Hf3Ni4Sb4 [I-42m] / r2SCAN with spin–orbit coupling (remark: The undoped crystal's own electrons and holes change the coefficient by 10 μV/K or more up to 10¹⁸ per cm³ at 600 K and up to 10¹⁹ at 900 K, and the second set's often at heavier doping and lower temperature too. Those values, of which some even have their sign reversed, hang on the gap, and on giving electrons and holes the same relaxation time. HSE06 gives these bands a gap of 0.84 eV) / intrinsic carrier concentration ni at T = 600 K 1.5e+17 per cm³ / intrinsic carrier concentration ni at T = 900 K 3.7e+18 per cm³
Mg4TiN4 [P-1], free holes / r2SCAN with spin–orbit coupling / thermoelectric power (TEP) at 300 K with doping of 1e+18 per cubic centimetre 700 μV/K / thermoelectric power (TEP) at 300 K with doping of 1e+19 per cubic centimetre 502 μV/K / thermoelectric power (TEP) at 300 K with doping of 1e+20 per cubic centimetre 307 μV/K / thermoelectric power (TEP) at 300 K with doping of 1e+21 per cubic centimetre 130 μV/K
MgMoTeO6 [P21212], electrons / HSE06 with spin–orbit coupling / thermoelectric power (TEP) at 300 K with doping of 1e+18 per cubic centimetre -649 μV/K / thermoelectric power (TEP) at 300 K with doping of 1e+19 per cubic centimetre -452 μV/K / thermoelectric power (TEP) at 300 K with doping of 1e+20 per cubic centimetre -257 μV/K / thermoelectric power (TEP) at 300 K with doping of 1e+21 per cubic centimetre -90 μV/K
Ca2Cr2O5 [Ima2] / r2SCAN+U / percent change in lattice parameter a per 1% change in volume 0.29 / relative change in lattice constant b (%) for a volume expansion of 1% 0.30 / percentage change in lattice constant c for a volume change of 1% 0.41
Ba2YNbO6 [Fm-3m], XPS Nb 3d signal, reference: niobium, in space group 229 / r²SCAN / binding energy relative to the valence band maximum 204.70 eV / XPS chemical shift 2.40 eV / initial-state contribution to the core-level shift 0.48 eV / screening contribution to ΔEB 1.92 eV
colquiriite-type LiCaGaF6 / r²SCAN (remark: without LO-TO splitting) / highest-frequency Γ mode without LO–TO splitting 587 cm^-1
InGaAl2O6 [C2/c] / r²SCAN / mean phonon frequency ⟨ω⟩ for In atoms 153 cm^-1 / mean phonon frequency ⟨ω⟩ for Ga atoms 248 cm^-1 / mean phonon frequency ⟨ω⟩ for Al atoms 458 cm^-1 / mean phonon frequency ⟨ω⟩ for O atoms 490 cm^-1
Sr3Bi2 [R-3], mobile electrons / HSE06 with spin–orbit coupling / highest power factor normalised by the relaxation time at 300 K 2.5 ×10¹⁰ W/(m K² s) / highest power factor normalised by the relaxation time at 600 K 5.6 ×10¹⁰ W/(m K² s) / highest power factor normalised by the relaxation time at 900 K 9.0 ×10¹⁰ W/(m K² s)
BaTi2(P2O7)2 [C2/c] / r2SCAN+U / net spin moment 0.10 μB/atom
Sc3AsTe3 [P63/m] / r2SCAN+rVV10 / single-axis rms displacement u_rms (Sc, 298 K) 0.094 Å / single-axis rms displacement u_rms (As, 298 K) 0.085 Å / single-axis rms displacement u_rms (Te, 298 K) 0.096 Å
spinel MgRh2O4 [Fd-3m], mobile electrons / HSE06 with spin–orbit coupling / thermoelectric power (TEP) at 600 K with doping of 1e+18 per cubic centimetre -679 μV/K / thermoelectric power (TEP) at 600 K with doping of 1e+19 per cubic centimetre -481 μV/K / thermoelectric power (TEP) at 600 K with doping of 1e+20 per cubic centimetre -286 μV/K / thermoelectric power (TEP) at 600 K with doping of 1e+21 per cubic centimetre -116 μV/K
CaYAgTe3 [Pnma] / r2SCAN+rVV10 / single-axis rms displacement u_rms (Ag, 0 K) 0.048 Å / single-axis rms displacement u_rms (Ca, 0 K) 0.059 Å / single-axis rms displacement u_rms (Y, 0 K) 0.042 Å / single-axis rms displacement u_rms (Te, 0 K) 0.040 Å
KGdTe2 [R-3m] / r2SCAN+rVV10 / single-axis rms displacement u_rms (K, 298 K) 0.139 Å / single-axis rms displacement u_rms (Gd, 298 K) 0.105 Å / single-axis rms displacement u_rms (Te, 298 K) 0.106 Å
Ag(BF4)F [P4/n] / r²SCAN / V/N 12.6 Å³ per atom; vs measured: volume 12.86 Å³/atom (diffraction)
PdP2O7 [P21/c], at T = 300 K / r²SCAN / median heat-carrier MFP 91 nm / median group velocity of heat-carrying phonons 3.5 km s⁻¹ / median τph (heat carriers) 21 ps
CdI2-type NiO2, XPS Ni 2p signal, reference: NiAl, in space group 221 / r²SCAN / binding energy relative to the valence band maximum 854.54 eV / XPS chemical shift 1.74 eV / initial-state contribution to the core-level shift 1.20 eV / screening contribution to ΔEB 0.53 eV
RbNa2NbO4 [I-42m] / r²SCAN (remark: without LO-TO splitting) / highest-frequency Γ mode without LO–TO splitting 809 cm^-1
CsPO3 [Pnma], mobile electrons / r2SCAN with spin–orbit coupling / highest power factor normalised by the relaxation time at 300 K 2.9 ×10¹⁰ W/(m K² s) / highest power factor normalised by the relaxation time at 600 K 8.3 ×10¹⁰ W/(m K² s) / highest power factor normalised by the relaxation time at 900 K 15 ×10¹⁰ W/(m K² s)
GaAl3N4 [Pm] / r²SCAN (remark: signs depend on the cell's orientation) / EO coefficient r42 0.15 pm/V / EO coefficient r33 -0.13 pm/V / EO coefficient r51 0.02 pm/V / EO coefficient r13 0.02 pm/V
HgBeSe2 [Pna21] / r²SCAN / E_f -0.57 eV/atom
HgB4O7 [Pmn21], at T = 600 K / r²SCAN / lattice thermal conductivity along the a axis 3.2 W/m-K / lattice thermal conductivity along the b axis 5.4 W/m-K / κL along c 5.0 W/m-K
Cu2GaAlO4 [P-3m1] / r²SCAN / cv at 298 K 0.511 kJ/(kg K)
MgPt5P [P4/mmm] / r²SCAN (remark: without LO-TO splitting) / highest-frequency Γ mode without LO–TO splitting 333 cm^-1
CrMoS4 [P-6m2], at T = 600 K / r2SCAN+rVV10 / phonon thermal conductivity (κph) 25 W/m-K / lattice thermal conductivity without isotope scattering 26 W/m-K / lattice thermal conductivity of a polycrystal with 100 nm grains 15 W/m-K / thermal diffusivity of the lattice 11 mm²/s / heat capacity at constant volume (Cv) 2.24 MJ/(m³ K) / heat-capacity-weighted phonon–phonon linewidth in per cent of frequency 0.64